Crystal, Symmetry, Case, Theory, Result, experiment
SrW2O7, P-1, no spin, DFT-r2SCAN, heat of formation -2.62 eV per atom, -
V6SiC3, P21/m, -, DFT-r2SCAN, density 5.68 g/cm3; decomposition energy ΔEd (compound minus competing phases) 91 meV per atom; energy of cohesion 6.10 eV per atom; density of states at the Fermi level 0.54 per eV per atom, -
SrCdHf₂O₆, Cmcm, -, derived from the RPA on the volume (on r2SCAN's orbitals), density (RPA) 8.39 g/cm3, -
antiferroelectric potassium cyanide, -, -, DFT-r2SCAN, net magnetization 0.00 μB/atom, -
CaCu₃O₄, P4/mmm, -, r2SCAN+U+rVV10, density 5.17 g/cm3; decomposition energy ΔEd (compound minus competing phases) 81 meV per atom, -
ferric fluoride, C2, -, r2SCAN+U, K0 23 GPa, "FeF3 (R-3c): bulk modulus 12 GPa (powder, high-pressure energy-dispersive X-ray diffraction)"
gadolinium chromate(V) zircon, -, element: Cr, PBEsol+U+V (U and V by linear response), fundamental gap from Hubbard-corrected PBEsol (PBEsol+U+V) 1.71 eV, -
Cs5Fe3O6, P212121, -, r2SCAN+U, net magnetic moment per magnetic atom with unconstrained spin directions 1.00 Bohr magnetons, -